Simulation summary

Compound & Symmetry & Functional & Remark & Result & lab value \\
\hline
SrHgO$_2$ & R-3m, #166 & hybrid DFT (HSE06) & - & energy of formation -1.72 eV/atom & - \\
Ti$_2$HgC & P6$_3$/mmc, #194 & DFT (r2SCAN) & - & density 8.70 g/cm³; energy above competing phases -18 meV/atom; cohesive energy 5.04 eV/atom; states at Fermi level 0.43 per eV per atom & - \\
LiBaAs & P6$_3$/mmc, #194 & r2SCAN+rVV10 & - & computed Kane energy of the transition across the least direct gap 3.23 eV & - \\
tripotassium antimonide & P6$_3$/mmc, #194 & optB86b-vdW & - & net moment 0.00 μB/atom & - \\
LiPd$_2$H & I4/mmm, #139 & phonons alone in PBEsol, at 300 K & - & mean free path of electrons at 300 K 23.7 nm & - \\
Th$_2$AsO$_5$F & P-1, #2 & DFT (r2SCAN) & - & electronic permittivity 3.69 & - \\
AlOs(CN)$_5$ & Imm2, #44 & r2SCAN+rVV10 & - & lowest optical vibration 66 cm⁻¹; highest vibration at Γ, with the longitudinal shift 2251 cm⁻¹; total width of the hyperbolic ranges 204 cm⁻¹; lowest polar vibration 296 cm⁻¹ & - \\
CrB-type CaSi & Cmcm & r2SCAN, for the best-conducting or the mean polarisation & - & energy of the lowest plasmon for the best-conducting or the mean polarisation 13.04 eV & - \\
LiCa & Pm-3m, #221 & DFT (PBEsol) & - & net moment 0.00 μB/atom & - \\
Ba(SeCN)$_2$ & C2/c, #15 & r2SCAN+rVV10 & - & net moment 0.00 μB/atom & - \\
ZnAl & P4/nmm & DFT (r2SCAN) & - & energy of formation 0.02 eV/atom & - \\
diphosphorus trisulfide & C2, #5 & DD-r2SCANH & - & computed band gap 3.05 eV & - \\
K2Au2SbTe & P-6m2 & r2SCAN+rVV10 & - & net moment 0.00 μB/atom & - \\
ZnIBr$_3$ & Fddd, #70 & r2SCAN+rVV10 & - & energy of formation -0.60 eV/atom & - \\
osmium ditelluride & Pa-3, #205 & r2SCAN+rVV10 & - & net moment 0.00 μB/atom & - \\
Pb2Ru(CN)6 & P-3 & r2SCAN, of the electrons alone, at long wavelengths & - & birefringence 0.088; refractive index 1.987 & - \\
delafossite copper indium oxide & - & DFT (r2SCAN) & - & highest vibration at Γ, without the longitudinal shift 671 cm⁻¹; frequency of the strongest Raman line 671 cm⁻¹; scattering efficiency of the strongest Raman line above 50 cm⁻¹ 87.8 10⁻⁹ per cm and steradian; scattering efficiency of all the Raman lines above 50 cm⁻¹, longitudinal ones aside 104.6 10⁻⁹ per cm and steradian; share of the strongest Raman line in the area of all above 50 cm⁻¹, longitudinal ones aside 84 % & highest zone-centre phonon = 678 cm⁻¹ (3-layer polytype, powder, Raman) \\
GaGeVO6 & C2 & DD-r2SCANH with spin-orbit coupling & - & excess of the least direct gap over the band gap by DD-r2SCANH 0.04 eV & - \\
BaMnSi & P4/nmm, #129 & r2SCAN+rVV10 & - & net moment 0.00 μB/atom & - \\
BiPoI & P-3m1, #164 & rev-vdW-DF2 & - & computed least direct gap 0.56 eV & - \\
Sm$_4$Mn$_3$Sb$_2$O$_6$ & I4/mmm, #139 & hybrid DFT (HSE06) & 4f levels left out & computed band gap 0.00 eV & - \\
Re$_3$C & P6$_3$/mmc, #194 & a learned potential, at 300 K with vibrations, on a structure that the potential relaxed and DFT didn't & - & volume at 300 K with vibrations by a learned potential 12.45 Å³ per atom & - \\
K$_4$BaBi$_2$ & Pmm2, #25 & DFT (r2SCAN) & - & volume 44.3 Å³/atom & - \\
NaGaS2 & I-42d & DFT (r2SCAN) & - & density 2.86 g/cm³; energy above competing phases -32 meV/atom; cohesive energy 3.59 eV/atom & - \\